DFT results

GGA-PBEsol gives Mg in Fd-3m a theoretical electronic band gap of 0.00 eV. As measured, Mg (P63/mmc) has a band gap of 0 eV (a metal, no gap).

HSE06 gives La<sub>2</sub>SiO<sub>4</sub>Te in Pbcm, no. 57 a theoretical minimum direct band gap of 3.12 eV.

r²SCAN predicts that HfZrC in P3m1 has a total magnetic moment per atom of 0.00 μB per atom.

r²SCAN gives fcc Tm a volume per atom of 30.1 Å³/atom. In the lab, Tm (P63/mmc) shows a volume of 30.27 Å³/atom (diffraction).

r2SCAN+rVV10 predicts that RbKPbSnBr<sub>2</sub>Cl<sub>4</sub> in P-1, no. 2 has a mass density of 3.82 g/cm³ and a cohesion energy of 3.25 eV/atom.

r²SCAN gives CuScTi<sub>2</sub>S<sub>6</sub> in P1, no. 1 a volume per atom of 19.5 Å³/atom.

r²SCAN predicts that Ge<sub>2</sub>Ir<sub>3</sub>O<sub>10</sub> in Cmmm, no. 65 has a K<sub>0</sub> of 281 GPa.

r²SCAN predicts that CaY3BiSi3O13 in P-3 has a total magnetic moment per atom of 0.00 μB per atom.

r2SCAN+U+rVV10 gives PbBiMn<sub>2</sub>AlO<sub>8</sub> in Cm, no. 8 a largest atom-resolved magnetic moment of 2.59 μB, a saturation magnetization of 0.00 T and an E(lowest non-FM order) − E(FM) of -3 meV per magnetic atom.

r²SCAN gives Ti<sub>10</sub>Mo<sub>6</sub>N<sub>15</sub> in Im-3m, no. 229 a volume per atom of 9.8 Å³/atom.

r²SCAN predicts that the (101) surface of Pt3Ge in I4/mcm has an E<sub>vac</sub> − E<sub>F</sub> of 5.32 eV.

HSE06+D3 gives CuBSe<sub>2</sub> in P2<sub>1</sub>/c, no. 14 a total magnetic moment per atom of 0.00 μB per atom.